First-principles data

1. sodium calcium manganese oxide NaCaMnO₄ (space group Fdd2): DFT (r2SCAN) atomic volume 13.7 Å³ per atom
2. MnO(SO4)·H2O (space group C2): DFT (r2SCAN) atomic volume 10.3 Å³ per atom
3. Cs2ZnCl2F2 (space group Cmcm): r²SCAN+rVV10 atomic volume 26.0 Å³ per atom
4. RbClO₃ (space group R3m): DFT (r2SCAN) atomic volume 17.3 Å³ per atom; vs observed: volume = 17.51 Å³/atom (diffraction)
5. alpha-MoCl₃, no spin: r²SCAN+D4 atomic volume 22.2 Å³ per atom; vs observed: MoCl3 (C2/m): volume = 22.22 Å³/atom (diffraction)
6. NiMnI2 (space group R3m): r²SCAN+rVV10 atomic volume 25.7 Å³ per atom
7. yttrium rhodium palladium phosphide YRhPdP₂ (space group I4̄m2): DFT (r2SCAN) atomic volume 16.0 Å³ per atom
8. Gd2Pd5Se2S6 (space group C222): DFT (r2SCAN) atomic volume 20.2 Å³ per atom